{"compound": "cubic GaSb", "method": "r2SCAN+D3(BJ)", "volume [A^3/atom]": 28.4}
{"compound": "matlockite-type PbFBr", "system": "lattice parameters set to PbFCl values", "method": "HSE06@PBE", "calculated lowest direct band-gap energy E_dir [eV]": 3.387}
{"compound": "BaHgO2", "space_group": "R-3m", "method": "SCAN", "calculated lowest direct band-gap energy E_dir [eV]": 3.042}
{"compound": "TaAl3", "space_group": "I4/mmm", "system": "lattice parameters set to VAl3 values", "method": "LDA", "DOS within ~0.2 eV of EF [states/eV per atom]": 0.127}
{"compound": "La3ZnAg2", "space_group": "P-3m1", "method": "r2SCAN", "volume [A^3/atom]": 27.4}
{"compound": "Al2AsP", "space_group": "P-4m2", "system": "4 + 4 superlattice", "method": "PW91", "volume [A^3/atom]": 22.1}
{"compound": "NbTiMo2", "space_group": "Cmmm", "method": "PET-OMat-S (machine-learned potential)", "lowest zone-centre optic mode frequency (negative when imaginary) [cm^-1]": 83.01}
{"compound": "Ba3Al3Si2GeH3", "space_group": "R3", "method": "PBE", "BaAlGeH–BaAlSiH mixing energy (P3m1 endmembers as reference) [meV per atom]": 0.008}
{"compound": "PbSb2O6-type SrSb2O6", "method": "HSE06@PBE", "calculated bandgap [eV]": 4.70, "expt.": "band gap = 5.0 eV (powder, optical)"}
{"compound": "VZrTi2N4", "space_group": "P4/mmm", "method": "PET-OMat-S (machine-learned potential)", "lowest zone-centre optic mode frequency (negative when imaginary) [cm^-1]": 118.4}
{"compound": "AgInTe2", "space_group": "I-42d", "method": "PBEsol", "volume [A^3/atom]": 33.0, "expt.": "volume = 33.02 Å³/atom (diffraction)"}
{"compound": "ordered In0.5Al0.5P", "space_group": "P-4m2", "system": "+0.8% isotropic strain within the (100) plane", "method": "GFN1-xTB (tight binding)", "strain-induced change in total energy [meV per atom]": 1.140, "mean in-plane stress σ∥ (positive = tensile) [GPa]": 0.968}